Computed values

Crystal; Space group; System; observed; Theory; Remark; Result
ZrPtNi4; F-43m; pressurized to 7.5 GPa; -; PBEsol+DMFT; -; "largest lasting moment of a d shell in the paramagnet 0.145 μB; largest instantaneous moment of a d shell 1.022 μB; mass enhancement of the quasiparticles 1.521"
SrCa2LaNi; P4/mmm; biaxial ε_∥ = -2.25%, (100) plane; -; MS1; -; calculated band gap 0.00 eV
CaZn3S4; Amm2; -; -; r²SCAN-L; doubtful; hole mass (harmonic mean over directions) 0.627 m_e
TiS2 (titanium disulfide); P63mc; biaxial ε_∥ = +2.4%, (0001) plane; unstrained TiS2 (C2/m): volume 39.12 Å³/atom (diffraction); r²SCAN+D3(BJ); -; volume 20.1 Å³ per atom
Ti8Mo2NiPt; I4/mmm; biaxial ε_∥ = +1.5%, (100) plane; -; EAM (force field); -; lowest optical phonon at the zone centre (negative if imaginary) 56.03 cm⁻¹
HfZrVNi; P4mm; -; -; DFT (r2SCAN); -; "lattice constant a 3.294 Å; lattice constant c 6.366 Å; density 9.121 g/cm³; mean distance to the nearest neighbour 2.802 Å; mean distance from V to its 14 nearest neighbours 3.022 Å"
Ni3AgN; Pm-3m; (001) plane strained biaxially by +3%, remaining dimensions unchanged; -; TM; -; net moment 0.19 μB per atom
Ta2ZrTiN4; P3m1; -; -; DFT (PBEsol); -; resistivity at 300 K 46.1 μΩ cm
MgPd5; Cmmm; -; -; DFT (r2SCAN); without LO-TO splitting; top optical phonon 259 cm⁻¹
CsScS2; C2/c; -; -; DFT-LDA; -; mean electron mass 1.40 electron masses
CuHg2BS4; I-4; -; -; r²SCAN+SOC; -; calculated smallest direct gap 0.427 eV
HfVW2; F-43m; -; -; SOGGA; -; energy of formation 0.06 eV per atom